SrZn2AlSi [I4mm], neutral Al vacancy, 25-atom cell | r2SCAN+SOC | N(E) within ~0.4 eV of E_F 0.309 states/eV per atom
W [Pm-3n], Si substituting for W (12-fold site), 1 in 32 | HSE06 | N(E) within ~0.4 eV of E_F 0.364 states/eV per atom
cubic GaMn2V [Fm-3m] | r2SCAN+rVV10 (remark: doubtful) | N(E) within ~0.4 eV of E_F 0.465 states/eV per atom | spin polarization near the Fermi level 2.77 % | largest on-site spin moment 3.373 μ_B; vs experiment: ordered moment -1.28 μB (for Mn, 295 K, neutron diffraction at room temperature)
rhombohedral AlC3HfTi5 [R3m], neutral Ti_i, 40 atoms/cell | r²SCAN | N(E) within ~0.4 eV of E_F 0.501 states/eV per atom
tetragonal MoSi2V5 [P-4m2] | HLE17 | N(E) within ~0.4 eV of E_F 1.189 states/eV per atom
AlC2Zr3 MAX phase [P63/mmc], N_C, 1 out of 16 | r²SCAN | N(E) within ~0.4 eV of E_F 0.265 states/eV per atom
Nb4InGaB2 [P-6m2] | r2SCAN+D3(BJ)-ATM | N(E) within ~0.4 eV of E_F 0.308 states/eV per atom
La2RuNi3Si4 [P-4m2], Pd substituting for Ru, 1 in 4 | AM05 | N(E) within ~0.4 eV of E_F 0.543 states/eV per atom
rhombohedral AsLaSbY [R3m], neutral V_Sb, 28 atoms/cell | PBEsol | N(E) within ~0.4 eV of E_F 0.324 states/eV per atom
orthorhombic Co2Cu3NiW2 [Fmmm] | AM05 | N(E) within ~0.4 eV of E_F 1.226 states/eV per atom
Sc2IrAl [Fm-3m], neutral Al vacancy, 32-atom cell | TASK | N(E) within ~0.4 eV of E_F 0.358 states/eV per atom
LaIrRhSnP [P4/nmm] | vdW-DF-cx | N(E) within ~0.4 eV of E_F 0.486 states/eV per atom